crystal	space group	functional	result	expt.
ScCuO2 (scandium copper oxide)	#12	AK13	median photon energy hν for optical transitions 6.303 eV	-
Sr2CuO3 (strontium copper oxide)	#71	PET-OMAD-S (machine-learned potential)	Hill shear modulus 57.19 GPa; VRH-averaged elastic modulus E 144.8 GPa; Poisson's ratio νH in the Hill approximation 0.266; longitudinal acoustic velocity (polycrystalline average) 5.665 km s⁻¹; transverse sound velocity vt of the polycrystalline aggregate 3.197 km s⁻¹; ΘD (elastic) 437.4 K	Debye temperature 424 K (calorimetric, relaxation calorimetry)
Cs2Be2Br3Cl3	P1	PET-OMat-S (machine-learned potential)	mean atomic volume 34 Å^3/atom	-
SrRhSi	P4/nmm	HSE06 hybrid DFT	calculated energy gap 0.0 eV	-